Simulation summary

## pyrochlore Gd2Hf2O7
Boltzmann equation in r²SCAN results
average relative linewidth ⟨Γ/ω⟩ at 300 K from the r2SCAN phonon Boltzmann equation: 11.05 %

## BaSrLuBiO6 (space group Pc, monoclinic)
HSE results
volume per atom: 15.0 Å^3/atom

## Zr4AsTe5 (space group R-3m)
r²SCAN results
bulk modulus K: 28 GPa

## Sr5Ti5O13 (space group P-1), (103) surface
r²SCAN results
surface energy σ: 1.10 J/m2

## cubic AgIn5S8
an optimally tuned hybrid with spin-orbit coupling results
calculated VBM–CBM gap: 1.18 eV
expt.: AgIn5S8 (alloy, Fd-3m): band gap 1.84 eV (ellipsometry)

## NbO(AsO4) (space group Cc, monoclinic)
r²SCAN results
ρ_calc: 4.28 g/cm3
formation energy with respect to competing phases: -45 meV/atom
atomisation energy per atom: 5.47 eV per atom

## Sc2SiTe (space group R-3m, rhombohedral)
HSE results
phonon MFP at 50% of cumulative κL at 300 K from the HSE06 Boltzmann transport equation: 30.9 nm
HSE06-BTE ratio of four-phonon to total scattering for heat-conducting modes at T = 300 K: 6.9 %

## MnSb3 (space group Im-3), (100) surface
r²SCAN results
surface energy σ: 0.53 J/m2